Q: What does HSE06 hybrid DFT give for the (110) face of Sc4Ru3Si (P4/mmm) (11.4 Å thick)?
A: The computed Eg is 0.00 eV.

Q: What does HSE12s give for Ti2MoGa2 (P4/mbm)?
A: The computed Eg is 0.00 eV.

Q: What does LAK give for the (100) face of AuSnAs (C2) (6.7 Å thick)?
A: The computed Eg is 0.00 eV.

Task: estimate the HSE06 hybrid DFT result for the (11-20) face of SrZn2In (R3m) (6.6 Å thick).
Answer: computed Eg 0.00 eV

Q: What does HSE12s give for the (001) face of Pt6Ni5P (Immm) (17.2 Å thick)?
A: The computed Eg is 0.00 eV.

Q: What does r2SCAN meta-GGA give for the (100) face of Ba8Mg (I4/mmm) (14.2 Å thick)?
A: The computed Eg is 0.00 eV.

Q: What does r2SCAN+SOC give for the (111) face of YbIn3 (Pm-3m) (10.5 Å thick)?
A: The computed Eg is 0.00 eV.

In experiments on GdNbO4 (C2/c), the optical gap is 4.93 eV (from a fit that allows for excitons, at an unstated temperature, by diffuse reflectance, on a powder).
Q: What does DFT (PBEsol) give for fergusonite GdNbO4?
A: The computed Eg is 3.30 eV.

Q: What does HSE06 hybrid DFT give for the (100) face of SrTeF6 (C2/m) (4.5 Å thick)?
A: The computed Eg is 5.07 eV.

Q: What does HISS give for Pb4Se3 (C2/m)?
A: The computed Eg is 0.00 eV.

Task: estimate the HISS result for PdNb2Te5Se (Cm).
Answer: computed Eg 0.00 eV

Task: estimate the HSE06 hybrid DFT result for ZnHg3Te4 (Pmn2_1).
Answer: computed Eg 0.45 eV